* Ge1 In1 Te2 (space group R$\bar{3}$m), uniaxially strained by +0.5% along [1$\bar{1}$00]: LDA volume 27.1 Å³/atom
* Mg2HgZn2Se5 (space group R3m): PBEsol volume 25.1 Å³/atom
* Al1 As2 In2 Sb1 (space group Cm): r2SCAN+D3(BJ)+SOC volume 28.1 Å³/atom
* As4 O1 S3 (space group P1), biaxial ε$_∥$ = +1.5%, (001) plane: LDA volume 20.3 Å³/atom
* ordered Mg$_{0.25}$Cd$_{0.75}$Te (space group P3m1), uniaxially strained by +1% along [1$\bar{1}$00]: MACE-MPA-0 (machine-learned potential) volume 36.5 Å³/atom
* Al3 Ga3 Ni4 Ta2 (space group I4/mmm): r2SCAN+rVV10 volume 13.2 Å³/atom
* Ac1 Na1 Pb2 Se4 (space group I4/mmm): r2SCAN+SOC volume 29.7 Å³/atom
* In1 La1 Si2 (space group P$\bar{3}$m1), biaxial ε$_∥$ = -1.5%, (11$\bar{2}$0) plane: PET-OMAD-S (machine-learned potential) volume 22.5 Å³/atom
* PbSn4S5 (space group R-3m): MACE-MPA-0 (machine-learned potential) volume 25.5 Å³/atom
* Bi1 F8 Hg1 Sb1 (space group Cm): r2SCAN+SOC volume 16.1 Å³/atom
* Sb2 Te3 (space group P2$_1$/m): r2SCAN+rVV10 volume 34.5 Å³/atom [experiment: Sb2 Te3 (R-3m): volume = 31.24 Å³/atom (diffraction)]
* S2 Se1 Te1 Zn4 (space group I$\bar{4}$), biaxial ε$_∥$ = +1%, (100) plane: Stillinger-Weber (force field) volume 23.0 Å³/atom
* KLiTlSb (space group R3m): AM05 volume 32.5 Å³/atom
* Ag1 Bi2 In2 Ni1 (space group F222): HSE06 volume 22.6 Å³/atom
* Au3PSe4 (space group Pmn21): PET-MAD-S 1.6 (machine-learned potential) volume 24.4 Å³/atom
* LaIrGa5 (space group P4/mmm): r2SCAN volume 19.5 Å³/atom